First-principles data

| Formula | Space group | Theory | Cell volume per atom [Å³ per atom] | experiment |
|---|---|---|---|---|
| monoclinic Ba₃Cu₄As₄ (barium copper arsenide) | #12 | r²SCAN | 24.1 | - |
| tetragonal bismuth oxysulfide (Bi₂O₂S) | #139 | r²SCAN+rVV10 | 17.5 | - |
| tetragonal Ag₂BeSnTe₄ (silver beryllium tin telluride) | #82 | HSE06 | 30.3 | - |
| NaGaGe2O6 | C2/c | r²SCAN | 11.4 | volume 11.46 Å³/atom (293 K, diffraction) |
| cubic Cr₄GeSe₈ | #216 | r²SCAN | 22.2 | - |
| double perovskite Ca₂ScTaO₆ | - | r²SCANh | 12.1 | - |
| hexagonal SrAs (strontium arsenide) | #189 | r²SCAN+rVV10 | 30.5 | - |
| monoclinic intermetallic FeCo₆ | #12 | r²SCAN+rVV10 | 10.9 | - |
| Hf3InO | Cmcm | r²SCAN | 17.7 | - |
| LiFeP | P4/nmm | r²SCAN | 14.0 | - |
| rhombohedral SrSn₃S₄ (strontium tin sulfide) | #166 | r²SCAN | 25.6 | - |
| hexagonal LaHI₂ | #194 | HSE06+D3 | 28.1 | - |
| cubic Sc₃Ga₅O₁₂ (scandium gallium oxide) | #230 | r²SCAN | 10.7 | - |
| trigonal intermetallic LiTm₂Rh₃ | #164 | r²SCAN | 16.9 | - |
| hexagonal Mn₂Co₃Si (manganese cobalt silicide) | #194 | r²SCAN | 12.2 | - |
| tetragonal CeIrSi₃ (cerium iridium silicide) | #107 | r²SCAN | 17.6 | - |